DFT results

compound, space group, functional, remark, ω_max(Γ) [cm⁻¹], observed
Fe₄O₅, Cmcm, r2SCAN+U, without LO-TO splitting, 605, -
AgCdAlTe3, C222, r2SCANh, without LO-TO splitting, 323, -
corundum-type Mg₄Nb₂O₉, -, HSE06 hybrid DFT, without LO-TO splitting, 825, -
zircon-type CrO₄Tb, -, HSE06 hybrid DFT, without LO-TO splitting, 924, -
zinc-blende ZnSe, F-43m, r2SCAN meta-GGA, without LO-TO splitting, 204, "highest zone-centre phonon = 205 cm⁻¹ (zinc blende, powder, 300 K, Raman scattering)"
α-Al2O3, R-3c, PBE0, without LO-TO splitting, 762, "highest zone-centre phonon = 751 cm⁻¹ (corundum, ceramic, Raman backscattering)"
AgLa₃O₆, P2/m, r2SCANh, without LO-TO splitting, 614, -
Mo₂O₉Zn₃, P2₁/m, r2SCANh, without LO-TO splitting, 998, -
MnAsO4, P21/c, r2SCAN+U, without LO-TO splitting, 913, -
InMg₂N₄P, Pmn2₁, r2SCAN meta-GGA, without LO-TO splitting, 912, -
CaFe2O4-type In₂O₄Sr, -, r2SCAN+rVV10, without LO-TO splitting, 611, -
pyrochlore Hf₂La₂O₇, -, DFT-LDA, without LO-TO splitting, 764, "highest zone-centre phonon = 755 cm⁻¹ (pyrochlore, powder, highest Raman-active mode, F2g, Raman spectroscopy)"
Bi2ZnB2O7, Pba2, r2SCAN meta-GGA, without LO-TO splitting, 1379, -
beta-Ge3N4, P63/m, DFT (PBEsol), without LO-TO splitting, 890, "Ge3N4 (Fd-3m): highest zone-centre phonon = 854 cm⁻¹ (polycrystal, Raman)"
AlO₆Sb₃, Cmc2₁, r2SCANh, without LO-TO splitting, 823, -
BaLu₂O₄, Pnma, r2SCANh, without LO-TO splitting, 589, -
Li₈O₆Si, P6₃cm, HSE06 hybrid DFT, without LO-TO splitting, 946, -
S₂TeZn₃, Cc, r2SCANh, without LO-TO splitting, 317, -
Li₂Te₃Th, C2/m, r2SCANh, without LO-TO splitting, 223, -
Ruddlesden-Popper Ca₃O₇Ti₂, -, r2SCANh, without LO-TO splitting, 824, -
Al₄Ga₂O₉, P3̄c1, r2SCANh, without LO-TO splitting, 832, -
Br₂La₂Pb, P3̄m1, HSEsol, without LO-TO splitting, 154, -
NaNbO₈P₂, P2₁/c, r2SCAN meta-GGA, without LO-TO splitting, 1290, -
In₆O₁₂W, R3̄, HSE06 hybrid DFT, without LO-TO splitting, 839, -
weberite-type La₃O₇Ta, -, HSE06 hybrid DFT, without LO-TO splitting, 861, -
Na2W2O7, Cmc21, r2SCANh, without LO-TO splitting, 992, -
Li2GeF6, P42/mnm, r2SCAN0, without LO-TO splitting, 703, -
ordered In₀.₅Al₀.₅N, Pna2₁, r2SCAN meta-GGA, without LO-TO splitting, 736, -
CSi₇, P4̄3m, HSE06 hybrid DFT, without LO-TO splitting, 622, -
ordered Ge₀.₅Si₀.₅O₂, I4̄, r2SCAN meta-GGA, without LO-TO splitting, 1031, -
Ag₂MgS₄Si, Pc, r2SCAN+rVV10, without LO-TO splitting, 525, -
FeAs2S4, Pnma, r2SCAN meta-GGA, without LO-TO splitting, 390, -